MgPb2S2Se (Imm2), -1.5% biaxial strain in the (001) plane by PET-OMat-S (machine-learned potential) => cell volume per atom 25 Å3/atom
zinc blende AlP, under uniaxial strain of -4.5% in the [110] direction by r²SCAN+D3(BJ) => cell volume per atom 20 Å3/atom
Sb (Im-3m) by PBE+D3(BJ) => cell volume per atom 26 Å3/atom; vs expt.: Sb (R-3m): volume = 29.96 Å³/atom (4 K, diffraction)
orthorhombic HfO6Sc2Sr (Imm2) by GGA-PBEsol => cell volume per atom 12 Å3/atom
MnP-type AsFe, (010) plane strained biaxially by +2.4% by MACE-MPA-0 (machine-learned potential) => cell volume per atom 13 Å3/atom; vs expt.: unstrained AsFe (Pnma): volume = 13.81 Å³/atom (diffraction)
CoNiO2 (P2/m), +0.8% biaxial strain in the (100) plane by PET-OMat-S (machine-learned potential) => cell volume per atom 10 Å3/atom
rhombohedral SiSn (R-3m) by LAK => cell volume per atom 28 Å3/atom
hexagonal Ga2SeTe (P-6m2), (0001) plane strained biaxially by -2% by PET-OMat-S+D3(BJ) (machine-learned potential) => cell volume per atom 26 Å3/atom
tetragonal CdO2Sn (P4mm), at p = 2 GPa by r²SCAN+D3(BJ) => cell volume per atom 16 Å3/atom
monoclinic NbO5Ta (C2/m), under uniaxial strain of +1% in the [010] direction by GGA-PBE => cell volume per atom 14 Å3/atom
rhombohedral GeSeSn3Te3 (R3m) by GGA-PBEsol => cell volume per atom 29 Å3/atom
BaGa2H2 (P-3m1), +1.5% uniaxial strain along [0001] by r²SCAN => cell volume per atom 18 Å3/atom; vs expt.: unstrained BaGa2H2 (P-3m1): volume = 17.40 Å³/atom (diffraction)
tetragonal Fe2Ni2Pt (I4mm) by GGA-PBEsol => cell volume per atom 12 Å3/atom
cubic BGaLa2O6 (Fm-3m) by LDA => cell volume per atom 10 Å3/atom
WMoSe3Te (P3m1) by rev-vdW-DF2 => cell volume per atom 22 Å3/atom
monoclinic Hf3O8Zr (C2/m) by GGA-PBE => cell volume per atom 13 Å3/atom
Zn5S3Se2 (R3m) by PET-MAD-S 1.6 (machine-learned potential) => cell volume per atom 21 Å3/atom
tetragonal AsGa4N2P (I-42m), (110) plane strained biaxially by +3% by PBEsol+D3 => cell volume per atom 17 Å3/atom
ScLuAl2O6 (R3) by GGA-PBE => cell volume per atom 11 Å3/atom
rhombohedral Co4GeSi3 (R3), at p = 4 GPa by r²SCAN => cell volume per atom 11 Å3/atom
rock salt GeS by r²SCAN+rVV10 => cell volume per atom 19 Å3/atom; vs expt.: GeS (Pnma): volume = 20.54 Å³/atom (diffraction)
orthorhombic AsB2In2P3 (Pmm2) by PET-OMat-S (machine-learned potential) => cell volume per atom 19 Å3/atom
monoclinic Hf2O8TiZr (Cm), at p = 2 GPa by GGA-PBEsol => cell volume per atom 13 Å3/atom
tetragonal MgO2Zn (P-4m2) by LDA => cell volume per atom 11 Å3/atom
cubic K3S4Sb (I-43m) by SCAN => cell volume per atom 29 Å3/atom; vs expt.: K3S4Sb (Cmc21): volume = 29.12 Å³/atom (diffraction)
trigonal Na6OS5 (P31m), (0001) plane strained biaxially by -0.5% by BLYP => cell volume per atom 23 Å3/atom
monoclinic Al3AsSb2 (Cm) by r²SCAN => cell volume per atom 27 Å3/atom
monoclinic HfSSe (C2/m) by PBE+D3(BJ) (remark: doubtful) => cell volume per atom 23 Å3/atom
antiperovskite AlNTi3, under uniaxial strain of -1.5% in the [110] direction by RPBE => cell volume per atom 14 Å3/atom
hexagonal Ge2Sb2Te5 (P-3m1), (0001) plane strained biaxially by -1.6% by LDA => cell volume per atom 28 Å3/atom
rhombohedral C3GeSi3Sn (R3m) by GGA-PBE => cell volume per atom 14 Å3/atom
orthorhombic Ag2CuSn (Pmm2), (001) plane strained biaxially by -1% by LDA => cell volume per atom 16 Å3/atom